{"formula": "strontium gallium sulfide", "sg": "Fddd", "xc": "r²SCAN", "volume [Å³ per atom]": 23.7}
{"formula": "FeTe2O5Br", "sg": "P21/c", "xc": "HSE06+D3", "remark": "D3 may have made this false", "spin contribution to the Fe magnetic moment [Bohr magnetons]": 3.96, "measured": "ordered moment = 4.02 μB (single crystal, for Fe, amplitude of incommensurate modulated moment, combined 1.8 K and 5 K data, neutron diffraction)"}
{"formula": "nickel titanium austenite", "xc": "revPBE+D3", "volume [Å³ per atom]": 12.8, "measured": "TiNi (P21/m): volume = 13.73 Å³/atom (diffraction)"}
{"formula": "rubidium metaborate", "sg": "R-3c", "xc": "r2SCAN+D4", "formation energy from the elements [eV per atom]": -2.45, "measured": "formation enthalpy = -971 kJ/mol, or -2.516 eV/atom (298 K)"}
{"formula": "potassium trihydrogen selenite", "sg": "Pbcn", "xc": "PBE+D3", "volume [Å³ per atom]": 13.3}
{"formula": "BaPd(IO3)4", "sg": "P1", "xc": "GGA-PBEsol", "formation energy from the elements [eV per atom]": -0.75}
{"formula": "gadolinium calcium oxoborate", "sg": "Cm", "xc": "vdW-DF3-opt2", "total magnetic moment per atom [Bohr magnetons per atom]": 0.39}
{"formula": "cubic boron monoarsenide", "sg": "F-43m", "xc": "B3LYP", "NAC-corrected ω_max at Γ [cm^-1]": 697, "longitudinal optical phonon frequency at the Γ point [cm^-1]": 697, "measured": "zone-centre LO phonon = 714 cm⁻¹ (zinc blende, Raman scattering)"}
{"formula": "alpha-Ti", "sg": "P63/mmc", "xc": "r2SCAN+D4", "rigidity modulus μ of the isotropic aggregate [GPa]": 53.8, "polycrystalline elastic modulus E [GPa]": 140, "isotropic Poisson's ratio": 0.303, "elastic stiffness constant C11 [GPa]": 191, "elastic stiffness constant C12 [GPa]": 88.1, "elastic stiffness constant C13 [GPa]": 77.0, "measured": "shear modulus = 43.8 GPa (293 K), Young's modulus = 117 GPa (hcp), Poisson's ratio = 0.34 (>99% purity), C11 = 162 GPa (hcp alpha, single crystal, ultrasonic), C12 = 92 GPa (α, hexagonal close-packed, single crystal, 298 K, adiabatic), C13 = 69 GPa (hcp)"}
{"formula": "galaxite (manganese aluminum oxide)", "xc": "vdW-DF2", "volume [Å³ per atom]": 10.4}
{"formula": "La2O2(SO4)", "sg": "C2/c", "xc": "HSE", "formation energy from the elements [eV per atom]": -2.84}
{"formula": "lanthanum copper oxytelluride", "sg": "P4/nmm", "xc": "r2SCANh", "volume [Å³ per atom]": 20.5}